CrRu2Rh6 in No. 12 by HSE06 -> electronic density of states near the Fermi level (within about 0.2 eV) 0.748 states/eV per atom
Ge2Sn3ZnO6 in No. 99, at 0.5 GPa by evGW@r²SCAN -> calculated Eg (direct) 1.895 eV
K2Ti4O9 in C2/m, +2.4% uniaxial strain along [010], other dimensions held by DD-RSH-CAM -> calculated band gap Eg 6.55 eV; vs experimental value: unstrained K2Ti4O9 (C2/m): band gap = 3.54 eV (optical absorption edge)
CaTiPb2O6 in No. 99 by MACE-MPA-0 (machine-learned potential) -> heat of formation -2.13 eV/atom
CsMg4SbAs2 in P4/mmm, +2% biaxial strain in the (100) plane by HSE06 -> calculated band gap Eg 1.51 eV
CaCu2Al in R-3m, on the lattice of BaCu2Al by SevenNet-l3i5 (machine-learned potential) -> GH 14.48 GPa, E_VRH 36.59 GPa, single-crystal elastic constant C11 90.30 GPa, single-crystal elastic constant C12 31.63 GPa, single-crystal elastic constant C13 2.56 GPa, single-crystal elastic constant C33 28.04 GPa
Ti5Mo in No. 191 by MS0 -> heat of formation 0.07 eV/atom
Na2CdSiSeS3 in No. 3 by HSE06 -> calculated band gap Eg 3.29 eV
BaCa5O6 in No. 12, +3% biaxial strain in the (001) plane, other dimensions held by HSE06 -> avg. NN distance rNN 2.403 Å, minimum first-shell distance around Ca 2.350 Å, longest center-to-vertex distance in the Ca coordination polyhedron 2.589 Å
Ca4RhIn3 in No. 25 by PBEsol (remark: doubtful: it relaxed to a cell whose proportions differ from the given one's by over 8%) -> electronic density of states near the Fermi level (within about 0.2 eV) 0.527 states/eV per atom
Co4Pd3Ni3 in No. 156 by HSE06 -> electronic density of states near the Fermi level (within about 0.2 eV) 0.406 states/eV per atom, spin polarization P close to the Fermi level -39.67 %, largest single-site spin moment (m_max) 2.305 μB
LaLi3Al2 in No. 191 by HSE06 -> electronic density of states near the Fermi level (within about 0.2 eV) 0.508 states/eV per atom
kesterite CZTSe in No. 82 by r2SCAN -> unit-cell parameter a 5.700 Å, lattice parameter c 11.39 Å, D_calc 5.630 g/cm³, avg. NN distance rNN 2.441 Å, minimum first-shell distance around Sn 2.584 Å, longest center-to-vertex distance in the Sn coordination polyhedron 2.584 Å; vs experimental value: a = 5.688, c = 11.347 Å (tetragonal, single crystal, grown by Bridgman method), density = 5.68 g/cm³ (tetragonal)
TiRu2Pt in P4/mmm by vdW-DF-C09 -> electronic density of states near the Fermi level (within about 0.2 eV) 1.018 states/eV per atom, ⟨vF⟩ 4.119 10⁵ m/s
Mn5Fe in No. 8, -0.8% biaxial strain in the (100) plane by HSE06 -> electronic density of states near the Fermi level (within about 0.2 eV) 0.506 states/eV per atom, E_strain 1.940 meV/atom, mean in-plane normal stress in the tension-positive convention -3.939 GPa
zinc silicon nitride in No. 166, on the lattice of ZnCN2 by r2SCAN -> avg. NN distance rNN 1.667 Å, average Si-site bond length (2 nearest neighbors) 1.546 Å
Ti2NbMn3 in P4/mmm, -0.75% uniaxial strain along [001] by LDA -> cell volume per atom 12.7 Å³ per atom
Co2FeSi in No. 131 by optB88-vdW -> magnetization M 1.18 μB per atom; vs experimental value: Co2FeSi (Fm-3m): saturation moment per atom = 1.482 μB (powder, 4.2 K, SQUID magnetometry)
ordered In0.75Ga0.25Sb in No. 121 by r2SCAN -> cell volume per atom 33.5 Å³ per atom
Rb3KCu2As2 in Pm by HSE06 -> cell volume per atom 30.8 Å³ per atom
Mo4Mn5CrFe2 in No. 12 by PBEsol -> heat of formation -0.08 eV/atom
CsK2Au3Sb2 in No. 166 by PET-OMat-S (machine-learned potential) -> heat of formation -0.50 eV/atom
Cu2VGaO4 in P-6m2 by r2SCAN -> largest single-site spin moment (m_max) 1.627 μB
C15 HfW2 in No. 227 by PET-OMat-S (machine-learned potential) -> lowest q = 0 optical phonon frequency ν_opt (minus sign if imaginary) 123.9 cm-1